Calculated properties

SevenNet-l3i5 (machine-learned potential) run on Ta3MoCo2Cu2 [P4mm] finished: incompressibility = 194 GPa
DFT (r2SCAN) run on KLiTlBi [R3m] finished: incompressibility = 17 GPa
SevenNet-l3i5 (machine-learned potential) run on MnFeCoNi [I-4m2] finished: incompressibility = 202 GPa
PET-OMat-S (machine-learned potential) run on ordered Hg0.25Cd0.75S0.75Te0.25 [R3m] finished: incompressibility = 46 GPa
PET-OMat-S (machine-learned potential) run on ordered TiSi0.5Ge0.5 [C2/m] finished: incompressibility = 121 GPa
PET-OMat-S (machine-learned potential) run on Co3Sn2Sb [P4/mmm] finished: incompressibility = 99 GPa
hybrid DFT (HSE06) run on MgSr [Pm-3m] finished: incompressibility = 20 GPa
SevenNet-0 (machine-learned potential) run on Sc3VCo4 [P4/mmm] finished: incompressibility = 165 GPa
MACE-MPA-0 (machine-learned potential) run on rock-salt lanthanum mononitride [Fm-3m] finished: incompressibility = 124 GPa [expt.: bulk modulus = 135 GPa (rocksalt (B1), powder, 300 K, high-pressure XRD)]
DFT (PBEsol) run on Ti2VSn [P42/mmc] finished: incompressibility = 129 GPa
SevenNet-l3i5 (machine-learned potential) run on TiHf2NbO8 [Cm] finished: incompressibility = 174 GPa
PET-OMat-S+D3(BJ) (machine-learned potential) run on Tl2GaAl2N5 [I-4m2] finished: incompressibility = 148 GPa
DFT (PBEsol) run on Sr2ZrAu3Sb4 [P-4m2] finished: incompressibility = 74 GPa
MACE-MPA-0 (machine-learned potential) run on Fe6PtPd [Cm] finished: incompressibility = 152 GPa
DFT (r2SCAN) run on rubidium niobate [R3m], lattice fixed to that of KNbO3 finished: incompressibility = 147 GPa
DFT (PBEsol) run on Rh7Si [Fm-3m] finished: incompressibility = 287 GPa
MACE-MPA-0 (machine-learned potential) run on LuAuAg [I4mm] finished: incompressibility = 98 GPa
SevenNet-0 (machine-learned potential) run on YNi3B2 [P6/mmm] finished: incompressibility = 181 GPa
PET-OMat-S (machine-learned potential) run on Fe5GaAl2 [P4_2/mmc] finished: incompressibility = 90 GPa
SevenNet-l3i5 (machine-learned potential) run on Sc4AsSe3 [Cmmm] finished: incompressibility = 87 GPa
DFT (PBEsol) run on MgCuGaTe3 [Cm], lattice fixed to that of MgCuInTe3 finished: incompressibility = 35 GPa
DFT (r2SCAN) run on CoRuNi4Zn2C2 [I4/mmm] finished: incompressibility = 227 GPa
PET-OMat-S (machine-learned potential) run on Rh3Cu7 [Cm] finished: incompressibility = 166 GPa
DFT (r2SCAN) run on CaAl2Bi2 [P6_3/mmc], lattice fixed to that of CaIn2Bi2 finished: incompressibility = 24 GPa
B3LYP run on Mg2BO3F [R-3c] finished: incompressibility = 78 GPa
DFT-LDA run on TlInF6 [R-3], lattice fixed to that of BiInF6 finished: incompressibility = 47 GPa
PET-OMat-S (machine-learned potential) run on Pt2NiAl3 [P-4m2] finished: incompressibility = 134 GPa
DFT (r2SCAN) run on half-Heusler ZrPdPb [F-43m] finished: incompressibility = 119 GPa
PET-MAD-S 1.6 (machine-learned potential) run on MgV2S4 [Imm2], at 4 GPa finished: incompressibility = 108 GPa
hybrid DFT (HSE06) run on GdPdSn [P-62m] finished: incompressibility = 98 GPa
DFT (r2SCAN) run on Ag3TaS3Te [R3m] finished: incompressibility = 23 GPa
PET-OMat-S (machine-learned potential) run on TiNbCo5Ni [Pmm2] finished: incompressibility = 201 GPa